Simulation summary

According to r2SCAN+rVV10, monoclinic barium silver lead sulfide (BaAg2PbS3) in P21/c, No. 14 has a volume of 25.1 Å³ per atom.

According to r2SCAN, orthorhombic lead zirconium titanium oxide (Pb3ZrTi2O9) in Pmm2, No. 25 has a volume of 13.6 Å³ per atom.

According to r2SCAN, monoclinic lutetium tantalum boride (LuTa44B90) in C2/m, No. 12 (spin-restricted) has a volume of 9.1 Å³ per atom.

At the r2SCAN0 level, monoclinic ZrO2 in P21/c (no spin) shows a volume of 11.6 Å³ per atom. As measured, ZrO2 (P21/c) has a volume of 11.74 Å³/atom (diffraction).

At the r2SCAN level, tetragonal intermetallic LiCu4Au3 in P4/mmm, No. 123 shows a volume of 14.0 Å³ per atom.

According to r2SCAN+rVV10, RuMo7Se16 in P1 has a volume of 20.7 Å³ per atom.

According to r2SCAN+rVV10, orthorhombic potassium sodium gallium phosphide (K2NaGaP2) in Ibam, No. 72 has a volume of 24.9 Å³ per atom. Experiment gives it a volume of 25.56 Å³/atom (diffraction).

At the r2SCAN+rVV10 level, monoclinic GeIn2Se in P21/m, No. 11 shows a volume of 27.3 Å³ per atom.